Calculations on the (10-10) surface of HfSi (P63/mmc) (6.5 Å film) with WC yield an electronic density of states near the Fermi level (within about 0.2 eV) of 0.320 states/eV per atom. With PBE+D3(BJ), we obtain for a two-dimensional structure of gallium sulfide GaS (R-3m) (1L nanosheet) a computed E$_{g}$ (direct) of 2.595 eV. Experiment gives GaS (3-layer polytype, R-3m) a band gap of 2.55 eV (film, room-temperature photoluminescence). With PBE+D3(BJ), we obtain for a two-dimensional structure of indium vanadium selenide InVSe$_{4}$ (Pmn2$_{1}$) (1L nanosheet) a cleavage energy of 0.52 J/m^2. Calculations on Ga substituting for Al in MoRu2Al (Fm-3m) (1 in 8) with DFT-r2SCAN yield an electronic density of states near the Fermi level (within about 0.4 eV) of 0.747 states/eV per atom. With SevenNet-l3i5 (machine-learned potential), we obtain for corundum-type Ga$_{2}$O$_{3}$ an average volume per atom of 10.1 A^3/atom. As measured, Ga2O3 (C2/m) has a volume of 10.44 Å³/atom (273 K, diffraction). Calculations on substitutional fluorine on the oxygen site (F$_\text{O}$) (site 3 of 4) in a sheet of copper gallium oxide CuGaO$_{2}$ (dopant: F, 6.25%) with DFT-PBEsol yield an electronic density of states near the Fermi level (within about 0.4 eV) of 0.240 states/eV per atom. Calculations on a sheet of AlGaPBr with HSEsol yield an ionization potential of 5.78 eV. Calculations on the (0001) surface of hcp Zn (P63/mmc) (7.4 Å film) with DFT-PBE yield an electronic density of states near the Fermi level (within about 0.2 eV) of 0.206 states/eV per atom. With DFT (LDA), we obtain for the Hf-Co-Ga compound HfCoGa (P-62m) (remark: doubtful: it includes the strain energy of another functional's geometry) a heat of formation of -0.63 eV/atom. With rev-vdW-DF2, we obtain for a two-dimensional structure of romarchite (SnO) (2L) an EA of 3.55 eV. Experiment gives SnO (P4/nmm) an electron affinity of 3.8 eV (printed film about 4 nm thick, UPS). With MACE-MPA-0 (machine-learned potential), we obtain for HfSiO4 (Fmmm) a heat of formation of -3.15 eV/atom. In experiments on HfSiO4 (hafnon (zircon structure), I41/amd), the formation enthalpy is -2050.6 kJ/mol (298 K, drop solution calorimetry). Calculations on a (100)-oriented LiMnPO$_{4}$ surface (I-4) (film 4.8 angstroms in thickness) with DFT-PBEsol yield an ionization potential of 4.57 eV.